Computed values

Calculations on Cd3S2F2 (P42/nmc) with r2SCAN+rVV10 yield a cell volume per atom of 19.9 Å^3/atom.
With r2SCAN+rVV10, we obtain for CsBO₂ (Cmc2₁, orthorhombic) a density ρ of 4.08 g/cm³, an energy relative to competing phases of 41 meV/atom and a cohesive energy Ec of 5.60 eV/atom. Experimentally, CsBO2 (cubic) has a density of 3.7 g/cm³ (approximate).
With DFT (r2SCAN), we obtain for WFeP(112) (Pnma, orthorhombic) a surface formation energy of 1.69 J m-2.
Calculations on SnO containing 10^17.5 Li atoms/cm³, grown at 400 °C and anion richness 1 (0 = anion-poor, 1 = anion-rich) with HSE (33% exact exchange) defect energies in mass action (remark: in holes, at the solubility limit) yield a common logarithm of the doping limit per cubic centimetre of 18.74.
With our DFT code (PBEsol), we obtain for Si: the Si(001) surface with 3 N and 2 O added, structure 16db6d an energy relative to the starting structure of -0.32 eV.
With DFT (PBE), we obtain for TiN on 1.8 nm HfO2 and 0.7 nm SiO2, oxygen plane with 3 vacant, contact plane with 4 vacant, second plane with 1 O a work per unit area to separate the interface into two free surfaces of 8.97 J m-2.
Calculations on BaPd₂Ga₂ (I4/mmm, tetragonal) with DFT (PBEsol) yield a net spin moment of 0.00 Bohr magnetons per atom.
With our DFT code (PBE), we obtain for Ir Σ5(310) with B an EGB of 0.456 J m-2, a solute segregation energy of -1.62 eV per solute, an embrittling potency of the solute of 0.255 eV per solute and a segregation energy for the most loosely bound solute of -1.62 eV.
Calculations on NiPdO₄ (Fdd2, orthorhombic) with hybrid DFT (HSE06) yield a calculated smallest valence-to-conduction band separation at the same k-point of 1.31 eV.
Calculations on CaLaS₂F (P4/nmm, tetragonal) with DFT (r2SCAN) yield a cell volume per atom of 20.9 Å^3/atom.
With DFT (r2SCAN), we obtain for CaAcNi₄ (P6/mmm, hexagonal) a density ρ of 7.26 g/cm³, an energy relative to competing phases of 49 meV/atom, a cohesive energy Ec of 4.15 eV/atom and a Fermi-level density of states of 0.53 per eV per atom.
With our DFT code (r2SCAN), we obtain for Si-face 3C-SiC(111) with mixed Cl/F/H termination (1/3 ML each) under −2% strain an Eea of 5.43 eV.
With DFT (r2SCAN), we obtain for LuSF (R3̄m, rhombohedral) a cell volume per atom of 18.3 Å^3/atom. In experiments on it, the volume is 18.72 Å³/atom (diffraction).
Calculations on Na2LaPt2 (P-3m1) with r2SCAN+rVV10 yield a net spin moment of 0.00 Bohr magnetons per atom.
With PBE+U, we obtain for Ag(100)|ZnO|NiO|ZnO at +0.35% strain a work function of 3.75 eV, a ΔE_ord of 67.9 meV, a stress in the film of -2.87 N/m and a work per unit area to separate the interface into two free surfaces of 0.349 J m-2.
With DFT (PBE), we obtain for HCC–Si–CH2–Si–CCH dimers a destabilisation due to strain and steric congestion of 1.22 eV per dimer.
Calculations on CuI containing 10^16 Li atoms/cm³, grown at 350 °C and anion richness 0.69 (0 = anion-poor, 1 = anion-rich) with VASP (PBEsol with hybrid band edges) yield a common logarithm of the number of holes per cubic centimeter of 19.05, an acceptor ionization energy of 0.150 eV, a log10 of the solubility limit in cm⁻³ of 21.44 and a supersaturation of the dopant of -0.672 eV.
With DFT (r2SCAN), we obtain for Tb3Al6C6H2 (R-3m) (face: (1 0 1)) a surface area fraction of the dominant form on the equilibrium crystal shape of 47 % and a degree of elongation of the equilibrium particle shape of 1.
Calculations on Ag₃PaTe₄ (P4̄3m, cubic) with r2SCAN+rVV10 yield a formation energy per atom of -0.29 eV/atom.
Calculations on monoclinic GaAlO3 (C2/m) with DFT (r2SCAN) yield a bulk modulus B0 of 193 GPa.
Calculations on Ba₃Pt₂(0001) (P3̄m1, trigonal) with r2SCAN+rVV10 yield a work function φ of 2.64 eV.
Calculations on Pt₂CuAl (Fm3̄m, cubic) with DFT (r2SCAN) yield a net spin moment of 0.00 Bohr magnetons per atom.
Calculations on Pd₂ZnH₂(101) (I4/mmm, tetragonal) with DFT (PBE) yield a work function φ of 5.11 eV.
Calculations on Pr₃Pt₂ (R3̄, rhombohedral) with DFT (r2SCAN) yield a cell volume per atom of 27.1 Å^3/atom.
Calculations on CdBrCl (P3m1) with r2SCAN+rVV10 yield a calculated energy gap of 3.53 eV.
With DFT (r2SCAN), we obtain for Gd₅Pd₂Bi (I4/mcm, tetragonal) a net spin moment of 4.95 Bohr magnetons per atom.
Calculations on H in Rh with 100 ppm Pd at 180 °C with DFT (PBE) yield a trap binding energy of 0.0287 eV.
With DFT (r2SCAN), we obtain for Rh3In6Sn (R-3m) a formation energy per atom of -0.41 eV/atom.
Calculations on Ca₃NdNi₄ (Pm, monoclinic) with DFT (r2SCAN) (remark: 4f moments left out) yield a net spin moment of 0.00 Bohr magnetons per atom.
Calculations on antiperovskite Ca₃SbN with evGW0 yield a calculated energy gap of 1.57 eV.
Calculations on UTeO6 (R-3) with DFT (r2SCAN) yield a density ρ of 6.60 g/cm³, an energy relative to competing phases of -21 meV/atom and a cohesive energy Ec of 5.19 eV/atom.
With hybrid DFT (HSE06), we obtain for RbSnTeCl (Pmn2₁, orthorhombic) a formation energy per atom of -1.13 eV/atom.